Computed values

Sr₃Sb₂P (#189) by TM → volume 33.5 A^3/atom
Pd₇Zr (#225), under an applied pressure of 3 GPa by DFT-r2SCAN → volume 15.3 A^3/atom
RhScLiSb (#216) by BLYP → volume 17.6 A^3/atom
Mo2RhAg5 (Amm2) by DFT-r2SCAN → volume 16.4 A^3/atom
In₂BaO₄ (#166) by HSE06+D3 → volume 17.0 A^3/atom [experiment: In2BaO4 (P21/c): volume 14.68 Å³/atom (diffraction)]
magnesium orthostannate (#12), +0.75% uniaxial strain parallel to [100] by DFT-r2SCAN → volume 11.5 A^3/atom
TaYMg₂O₆ (#146) by DFT-HSE06 → volume 11.6 A^3/atom
PbMn₁₆Ge (#12) by DFT-r2SCAN → volume 11.4 A^3/atom
TiCr₂CdO₆ (#146) by DFT-HSE06 → volume 10.5 A^3/atom
MoRuIrO6 (P-3m1), P-3m1 order with 33% unlike pairs by MACE-MPA-0 (machine-learned potential) (remark: not the ground state) → volume 10.2 A^3/atom
Y3C2 (R-3m) by MACE-MPA-0 (machine-learned potential) → volume 22.1 A^3/atom
Ti6ZnGa (Pm-3), +4.5% biaxial strain in the (001) plane by SOGGA → volume 16.5 A^3/atom